Calculated properties

Ta2WMoO11 (R3m), Nb substituting for Ta (site 2 of 2), 1 in 4 by HSE06 hybrid DFT → theoretical widest gap near the Fermi level 3.907 eV, theoretical gap between filled and empty levels 3.907 eV
Na2Ca2C3O9 (No. 38), Cl_O (site 3 of 4), dopant: Cl, 5.56% by r2SCAN meta-GGA → theoretical widest gap near the Fermi level 2.260 eV, theoretical gap between filled and empty levels 2.260 eV; vs measured: undoped Na2Ca2C3O9 (Amm2): optical gap = 6.05 eV (powder, UV cutoff edge in diffuse reflectance)
KLaTi2O6 (No. 44), P_O (site 2 of 3), substituted fraction x = 1/24 by DD-RSH-CAM → theoretical widest gap near the Fermi level 2.269 eV, theoretical gap between filled and empty levels 2.269 eV, net spin moment of the cell 1 μB, largest spin moment on one atom 0.480 μB
3C-AlN by DD-RSH-CAM → theoretical widest gap near the Fermi level 5.598 eV, theoretical gap between filled and empty levels 5.598 eV; vs measured: band gap = 5.4 eV (zincblende, 298 K)
In4Al3P4As3 (Cm) by HSE06 hybrid DFT → theoretical widest gap near the Fermi level 1.586 eV, theoretical gap between filled and empty levels 1.586 eV
HgO (P3221) by HSE06+D3 → theoretical widest gap near the Fermi level 2.688 eV, theoretical gap between filled and empty levels 2.688 eV; vs measured: HgO (Pnma): band gap = 2.2 eV
orthorhombic MgSiN2 (Pna21), Se substituting for N (site 2 of 2), 6.25% Se by HISS → theoretical widest gap near the Fermi level 3.056 eV, theoretical gap between filled and empty levels 2.152 eV, net spin moment of the cell 1 μB, largest spin moment on one atom 0.089 μB; vs measured: undoped MgSiN2 (wurtzite-type superstructure, orthorhombic, Pna21): band gap = 5.6 eV (powder, X-ray absorption and emission spectroscopy)
Ba2Ca2SbBiS (I4mm), Se substituting for S, 1 in 5 by HISS → theoretical widest gap near the Fermi level 1.226 eV, theoretical gap between filled and empty levels 1.226 eV